Computed values

r²SCAN run on CdO (Fm-3m), +1.6% biaxial strain in the (001) plane, other dimensions held (remark: without LO-TO splitting) finished: maximum zone-center phonon frequency (no LO-TO splitting) = 266 cm-1 [measured: unstrained CdO (rocksalt, Fm-3m): highest zone-centre phonon 262 cm⁻¹ (infrared measurements)]
r²SCAN run on Mo2CGe (R3m), on the lattice of V2CGe finished: density of electronic states g(E) within roughly 0.2 eV on either side of the Fermi level = 0.510 states/eV per atom, avg. Fermi velocity v_F = 5.241 10⁵ m/s, orientationally averaged unscreened plasma frequency = 6.144 eV, bare in-plane plasma frequency ω_p,ab = 6.362 eV, Drude plasma energy ħω_p along the c axis = 5.685 eV, ρ_0λ averaged over transport directions = 7.961 10⁻¹⁶ Ω m²
rigid-ion Morse (force field) run on rhombohedral MgSiO3 (magnesium metasilicate) (R32) finished: atomic volume = 9.1 Å^3/atom [measured: MgSiO3 (Pbca): volume 10.39 Å³/atom (diffraction)]
PBEsol run on rhombohedral Al4P2AsSb (R3m), at a pressure of 8 GPa finished: atomic volume = 21.0 Å^3/atom
HSE06 run on hexagonal Cs3AgTe (P6_3/m), -1.5% uniaxial deformation along [0001], cell otherwise fixed (remark: doubtful) finished: density of electronic states g(E) within roughly 0.2 eV on either side of the Fermi level = 0.311 states/eV per atom
HSE12s run on hexagonal ZrSi2 (zirconium disilicide) (P6_222) (remark: doubtful: it includes the strain energy of another functional's geometry) finished: structural energy difference relative to the Cmcm form = 156.0 meV atom⁻¹
PBEsol run on triclinic AuGaTe2 (P1) finished: formation energy = -0.15 eV atom⁻¹
PBEsol+DMFT run on hexagonal Ta3Ti2CN4 (P-6m2), keeping the Ta3V2CN4 lattice finished: long-time d-shell moment in the paramagnet (maximum over sites) = 0.176 μB, largest instantaneous d-shell magnetic moment = 1.472 μB, quasi-particle mass in units of the bare band mass = 1.172